La₂MgVO₆ (space group R3̄, rhombohedral); DFT-r2SCAN (remark: the magnetic order is undecided); net magnetization 0.10 Bohr magnetons per atom
Nb₄O₅ (space group Cmmm, orthorhombic); r2SCAN+rVV10; net magnetization 0.00 Bohr magnetons per atom
PrMnSi₂ (space group Cmcm, orthorhombic); DFT-r2SCAN (remark: 4f moments left out); net magnetization 0.00 Bohr magnetons per atom; vs experiment: saturation moment per atom = 1 μB (powder, in a saturating field, 4.2 K, magnetisation extrapolated to infinite field)
Ba12CuRu3O28 (space group P1); DFT-r2SCAN (remark: the magnetic order is undecided); net magnetization 0.07 Bohr magnetons per atom
HfMoAl (space group Cmcm, orthorhombic); DFT-r2SCAN; net magnetization 0.00 Bohr magnetons per atom
ZnOsO4 (space group Cmmm); DFT-r2SCAN; net magnetization 0.00 Bohr magnetons per atom
ordered InSb₀.₇₅P₀.₂₅ (space group Pmm2, orthorhombic); r2SCAN+rVV10; net magnetization 0.00 Bohr magnetons per atom
Sr₄MoO₆ (space group R3̄c, rhombohedral); DFT-r2SCAN; net magnetization 0.00 Bohr magnetons per atom
AcSn5 (space group P6/mmm); DFT-r2SCAN; net magnetization 0.00 Bohr magnetons per atom
GdBiCr₂O₈ (space group Imm2, orthorhombic); r2SCAN+U; net magnetization 0.42 Bohr magnetons per atom
Cu₂CdGeTeS₃ (space group Cm, monoclinic); DFT-HSE06; net magnetization 0.00 Bohr magnetons per atom
LiBiTe2 (space group R-3m); r2SCAN+rVV10; net magnetization 0.00 Bohr magnetons per atom
Sc₃SiC (space group Pm3̄m, cubic); DFT-r2SCAN; net magnetization 0.00 Bohr magnetons per atom
DyCr₄Al₈ (space group I4/mmm, tetragonal); r2SCAN+rVV10 (remark: 4f moments left out); net magnetization 0.00 Bohr magnetons per atom
OsAl₁₅C₈ (space group P3m1, trigonal); DFT-r2SCAN; net magnetization 0.00 Bohr magnetons per atom
Mg₄VO₅ (space group I4/m, tetragonal); r2SCANh; net magnetization 0.00 Bohr magnetons per atom
BaSm2S4 (space group Pnma); r2SCAN+rVV10 (remark: 4f moments left out); net magnetization 0.00 Bohr magnetons per atom
TlLa₃O₆ (space group Cmc2₁, orthorhombic); DFT-HSE06; net magnetization 0.00 Bohr magnetons per atom
MnSbSe₄ (space group C2/m, monoclinic); r2SCAN+rVV10 (remark: the magnetic order is undecided); net magnetization 0.00 Bohr magnetons per atom
CrTi₁₅N₁₆ (space group Im3̄m, cubic); DFT-PBEsol; net magnetization 0.00 Bohr magnetons per atom
Fe2SiO4 (space group Pnma); DFT-r2SCAN; net magnetization 0.00 Bohr magnetons per atom
CsCl-type LiPd; DFT-r2SCAN; net magnetization 0.00 Bohr magnetons per atom
Ti2NbO5 (space group C2/m); DFT-r2SCAN; net magnetization 0.00 Bohr magnetons per atom
ullmannite-type IrSbSe; r2SCAN+rVV10; net magnetization 0.00 Bohr magnetons per atom
EuY (space group R3m, rhombohedral); DFT-r2SCAN; net magnetization 0.00 Bohr magnetons per atom
Rb2Cd2O3 (space group P21/c); DFT-r2SCAN; net magnetization 0.00 Bohr magnetons per atom
rhombohedral PbNb₂O₆ (space group R3m, rhombohedral); DFT-r2SCAN; net magnetization 0.00 Bohr magnetons per atom
Zn8Ga15RuO32 (space group R-3m); r2SCANh (remark: the magnetic order is undecided); net magnetization 0.02 Bohr magnetons per atom
BaRu₂O₈ (space group C2/m, monoclinic); r2SCAN+U; net magnetization 0.00 Bohr magnetons per atom
SrGd₂O₄ (space group Pnma, orthorhombic); DFT-HSE06; net magnetization 0.00 Bohr magnetons per atom
Sr₂Zn₅Si₃ (space group P4mm, tetragonal); DFT-r2SCAN; net magnetization 0.00 Bohr magnetons per atom
Dy2BiFeO7 (space group Imma); r2SCAN+U (remark: 4f moments left out); net magnetization 0.00 Bohr magnetons per atom